How well do first-principles methods describe Ti3AlC2 MAX phase?

Lattice constant a
- calculated, vdW-DF3-opt2: 3.064 Å
- calculated, r2SCAN0: 3.051 Å
- calculated, DFT-PBE: 3.079 Å
- calculated, PBE0: 3.055 Å
- calculated, DFT (r2SCAN): 3.069 Å
- calculated, hybrid DFT (HSE06): 3.056 Å
- calculated, r2SCAN+D4: 3.062 Å
- calculated, r2SCAN-L: 3.069 Å
- calculated, DFT-PBEsol: 3.051 Å
- calculated, BLYP: 3.118 Å
- calculated, DFT (LDA): 3.028 Å
- calculated, vdW-DF-cx: 3.058 Å
- calculated, HSEsol: 3.037 Å
- calculated, rVV10: 3.091 Å
- experiment: 3.062 Å (powder XRD)
- experiment: 3.079 Å (polycrystal, Rietveld refinement)
- experiment: 3.075 Å (312 MAX phase)
- experiment: 3.07 Å (MAX phase)

Highest zone-center phonon (calculated without LO-TO splitting)
- calculated, DFT (r2SCAN): 673 cm⁻¹
- calculated, revPBE+D3: 691 cm⁻¹
- calculated, DFT (LDA): 685 cm⁻¹
- calculated, DFT-PBEsol: 673 cm⁻¹
- calculated, RPBE: 643 cm⁻¹
- calculated, r2SCAN0: 686 cm⁻¹
- calculated, hybrid DFT (HSE06): 694 cm⁻¹
- calculated, DFT-PBE: 654 cm⁻¹
- calculated, PBE0: 696 cm⁻¹
- calculated, PBE+D3: 677 cm⁻¹
- calculated, LAK: 672 cm⁻¹
- calculated, r2SCAN+D4: 677 cm⁻¹
- calculated, AM05: 675 cm⁻¹
- calculated, revPBE: 646 cm⁻¹
- experiment: 658 cm⁻¹ (Raman scattering)
- experiment: 663.2 cm⁻¹ (Raman scattering)
- experiment: 663 cm⁻¹ (by Raman scattering)

Debye temperature
- calculated, DFT (LDA): 798 K
- calculated, hybrid DFT (HSE06): 827 K
- calculated, LAK: 810 K
- calculated, BLYP: 734 K
- calculated, DFT-PBE: 771 K
- calculated, PBE0: 835 K
- calculated, BEEF-vdW: 774 K
- calculated, r2SCAN0: 848 K
- calculated, DFT-PBEsol: 789 K
- calculated, r2SCAN, from the elastic constants: 800 K
- calculated, rVV10: 767 K
- calculated, DFT (r2SCAN): 801 K
- calculated, optB86b-vdW: 779 K
- calculated, r2SCAN+D4: 808 K
- experiment: 765 K (312 MAX phase, calorimetric)
- experiment: 758 K (polycrystal, from elastic constants, ultrasonic pulse-echo)
- experiment: 760 K (from elastic constants, elastic measurements)

Resistivity at 300 K
- calculated, phonons alone in r2SCAN, at 300 K: 16.91 μΩ cm
- calculated, DFT-PBEsol: 16.16 μΩ cm
- calculated, DFT (r2SCAN): 16.91 μΩ cm
- experiment: 35.3 μΩ cm (MAX phase, 300 K, residual resistivity ratio 1.95)
- experiment: 39 μΩ cm (295 K)
- experiment: 38.7 μΩ cm (312 MAX phase, 300 K)
- experiment: 40 μΩ cm (hexagonal 312 MAX phase, ceramic, 300 K, literature transport measurement)

Young's modulus
- calculated, r2SCAN+rVV10: 332 GPa
- calculated, SCAN: 324 GPa
- calculated, PBE0: 353 GPa
- calculated, MS2: 329 GPa
- calculated, vdW-DF-cx: 315 GPa
- calculated, r2SCAN+D3: 338 GPa
- calculated, optB88-vdW: 299 GPa
- calculated, HSEsol: 360 GPa
- calculated, DFT-PBE: 302 GPa
- calculated, rVV10: 297 GPa
- calculated, DFT (LDA): 330 GPa
- calculated, DFT-PBEsol: 319 GPa
- calculated, hybrid DFT (HSE06): 347 GPa
- calculated, DFT (r2SCAN): 326 GPa
- experiment: 297.5 GPa (295 K, pulse-echo ultrasound)
- experiment: 260 GPa (polycrystal, nanoindentation)
- experiment: 297 GPa

Transverse speed of sound
- calculated, optB86b-vdW: 5.53 km/s
- calculated, r2SCAN+D3: 5.77 km/s
- calculated, MACE-MPA-0 (machine-learned potential): 4.948 km/s
- calculated, OFR2: 5.62 km/s
- calculated, DFT-PBEsol: 5.57 km/s
- calculated, optB88-vdW: 5.46 km/s
- calculated, SCAN: 5.68 km/s
- calculated, DFT (LDA): 5.59 km/s
- calculated, revPBE: 5.47 km/s
- calculated, DFT-PBE: 5.5 km/s
- calculated, r2SCAN+rVV10: 5.73 km/s
- calculated, BEEF-vdW: 5.51 km/s
- calculated, revPBE+D3: 5.72 km/s
- calculated, DFT (r2SCAN): 5.69 km/s
- experiment: 5440 m/s, or 5.44 km/s (312 MAX phase)

Poisson's ratio
- calculated, MACE-MPA-0 (machine-learned potential): 0.203
- calculated, DFT-PBEsol: 0.182
- calculated, DFT (LDA): 0.189
- calculated, DFT (r2SCAN): 0.178
- calculated, optB86b-vdW: 0.184
- calculated, PBE0: 0.172
- calculated, BEEF-vdW: 0.182
- calculated, hybrid DFT (HSE06): 0.173
- calculated, vdW-DF2: 0.18
- calculated, vdW-DF-cx: 0.184
- calculated, HSEsol: 0.175
- calculated, DFT-PBE: 0.182
- calculated, vdW-DF3-opt2: 0.184
- calculated, revPBE: 0.18
- experiment: 0.2 (295 K, pulse-echo ultrasound)

Lattice thermal conductivity at 300 K
- calculated, DFT (r2SCAN): 34 W/(m K)
- experiment: 40 W/(m K) (thermal conductivity, hexagonal MAX phase, ceramic, 298 K)

Density
- calculated, DFT (r2SCAN): 4.25 g/cm³
- calculated, r2SCAN+rVV10: 4.28 g/cm³
- calculated, DFT-PBE: 4.218 g/cm³
- calculated, DFT (LDA): 4.44 g/cm³
- calculated, rev-vdW-DF2: 4.27 g/cm³
- calculated, DFT-PBEsol: 4.33 g/cm³
- experiment: 4.2 g/cm³ (312 MAX phase)
- experiment: 4.25 g/cm³ (hexagonal MAX phase, theoretical density)
- experiment: 4.21 g/cm³

Thermal expansion at 300 K
- calculated, fully quasi-harmonic phonons in HSE06 (with r2SCAN's k-mesh correction): 6.2 10⁻⁶/K
- calculated, first-order quasi-harmonic phonons in HSE06 (with r2SCAN's k-mesh correction): 6.1 10⁻⁶/K
- calculated, r2SCAN, quasi-harmonic to first order: 6.49 10⁻⁶/K
- calculated, DFT (r2SCAN): 6.5 10⁻⁶/K
- experiment: 9 10⁻⁶/K (312 MAX phase, polycrystal, dilatometry)
- experiment: 9.2 10⁻⁶/K (average over a and c axes, high-temperature diffraction)